With HISS, we obtain for neutral In on the Ba site (18-fold site) in Ba3In5 (P6_3/mmc) (supercell of 32 atoms) a DOS near EF (about ±0.4 eV) of 0.439 states/eV per atom.
With r2SCAN, we obtain for chalcopyrite ZnGeAs2 a unit-cell edge length a of 5.682 Å and a lattice parameter c of 11.18 Å. In the lab, ZnGeAs2 (I-42d) shows a = 5.671, c = 11.153 Å (experimental value quoted from earlier work).
Calculations on a neutral Ca-on-Pd antisite (10-fold site) in Ca2Pd6As3 (P31m) (33-atom cell, from the pure elements) with HSE06 (remark: doubtful: it includes the strain energy of another functional's geometry) yield an E_f of 0.12 eV.
Calculations on Ta6OsRu (P4/mmm) with LDA (remark: doubtful: it includes the strain energy of another functional's geometry) yield a Ta3Ru–Ta3Os mixing energy (P4/mmm endmembers as reference) of -2.398 meV/atom.
With PBEsol, we obtain for Cu substituting for Ir (4-fold site) in Mg2MnIr5B2 (P4/mbm) (1 in 20) (remark: not the ground state) a DOS near EF (about ±0.4 eV) of 0.380 states/eV per atom, a spin polarization near the Fermi level of 35.29 % and a highest spin moment of any atom of 3.001 μB.
With PET-OMat-S (machine-learned potential), we obtain for Zn-site Co (5-fold site) in Ba2MgZn3Ga4 (C222) (1 out of 9) a ΔE_sub of 0.66 eV.
With LDA, we obtain for the (100) surface of TiAlN (I-4m2) (6.2 Å film) an E_vac − EF of 3.60 eV.
Calculations on neutral Ge on the Te site (site 3 of 4) in SnGe3Te4 (Pm) (supercell of 32 atoms) with HSE06 yield a theoretical widest band gap in the vicinity of the Fermi level of 0.330 eV and a theoretical energy gap between occupied and unoccupied states of 0.000 eV.
With PBEsol, we obtain for the neutral Si vacancy (site 1 of 6) in Si6C5Ge (Pm) (supercell of 24 atoms) (remark: doubtful: the average over energy may be far from the value at the Fermi level itself, and can even change the other way) a DOS near EF (about ±0.4 eV) of 0.081 states/eV per atom.
With GFN1-xTB (tight binding), we obtain for S-site Te (site 7 of 7) in W3ReS7Se (P3m1) (1 out of 21) a DOS near EF (about ±0.4 eV) of 0.288 states/eV per atom.
With HSE06, we obtain for the AlBiO4 (100) surface (Cmmm) (film thickness 6.5 Å) an E_vac − E_CBM of 7.43 eV.
With N12, we obtain for the neutral Mg vacancy (3-fold site) in RbMg4Sb3 (R-3m) (32 atoms per supercell, pure elements as reference) an E_f of 1.88 eV.
With SevenNet-l3i5 (machine-learned potential), we obtain for Ca2ZrPbO6 (R3) a heat of formation of -2.50 eV/atom.
Calculations on CdHg2S3 (C2) with optB88-vdW yield a theoretical widest band gap in the vicinity of the Fermi level of 1.296 eV and a theoretical energy gap between occupied and unoccupied states of 1.296 eV.
With HSE06, we obtain for Li substituting for Sn in L12 Pt3Sn (Pm-3m) (1 in 8) a DOS near EF (about ±0.4 eV) of 0.367 states/eV per atom.
Calculations on the neutral Al vacancy (site 1 of 6) in Ir3RhAl6 (P3m1) (30 atoms per supercell, pure elements as reference) with optB88-vdW (remark: doubtful: it includes the strain energy of another functional's geometry) yield an E_f of 2.94 eV.
Calculations on the Rb2PdF6 (111) surface (Fm-3m) (film thickness 14.8 Å) with BEEF-vdW (remark: doubtful: it includes the strain energy of another functional's geometry) yield a surface energy of 0.17 J/m^2.
With BEEF-vdW, we obtain for the Y3ZnN (100) surface (Cmcm) (film thickness 7.0 Å) a DOS near EF (about ±0.4 eV) of 0.756 states/eV per atom.
Calculations on Ag4Cu3Pd3 (Cmmm) with EAM (force field) yield a θD from the mean sound velocity of 260.8 K.
With MACE-MPA-0 (machine-learned potential), we obtain for Nb6ZrV2Cr3 (Cmmm) a heat of formation of 0.12 eV/atom.
With mBEEF, we obtain for Ag7Al (P-1) a DOS near EF (about ±0.4 eV) of 0.266 states/eV per atom.
With HSE06, we obtain for Ba2F2BrI (P4mm) a theoretical widest band gap in the vicinity of the Fermi level of 5.445 eV and a theoretical energy gap between occupied and unoccupied states of 5.445 eV.
With HSEsol, we obtain for the Cu2CdGeSSe3 (010) surface (Cm) (film thickness 12.0 Å) a theoretical bandgap energy of 1.58 eV.
With HISS, we obtain for Mo-site Zr (site 2 of 2) in beta′-MoO3 (1 out of 8) a theoretical energy gap between occupied and unoccupied states of 2.750 eV, a net spin magnetic moment per cell of 2 μB and a highest spin moment of any atom of 0.834 μB.
Calculations on Ba2Mg17 (R-3m) with HSE06 yield a DOS near EF (about ±0.4 eV) of 0.439 states/eV per atom.
With r²SCAN+SOC, we obtain for the Zr3Se4 (001) surface (C2/m) (film thickness 11.8 Å) (remark: doubtful: it includes the strain energy of another functional's geometry) a surface energy of 1.28 J/m^2.
With BEEF-vdW, we obtain for Ca2Pd2In (C2/c) a heat of formation of -0.71 eV/atom.
With r²SCAN+rVV10, we obtain for Ir-site Pt in Fe3Ir (P4/mmm) (1 out of 8) a ΔE_sub of -0.08 eV.
Calculations on the (110) surface of LaPt (Fm-3m) (4.2 Å film) with rev-vdW-DF2 yield a surface energy of 1.11 J/m^2.
Calculations on the Pd4Au4Bi (110) surface (I4/mmm) (film thickness 12.3 Å) with r²SCAN+SOC yield a surface energy of 1.26 J/m^2.
With HSEsol, we obtain for MgTiTa (P4/nmm) a DOS near EF (about ±0.2 eV) of 0.597 states/eV per atom.
Calculations on the neutral W vacancy in Ti3W (Cmcm) (supercell of 32 atoms) with r2SCAN yield a DOS near EF (about ±0.4 eV) of 1.264 states/eV per atom.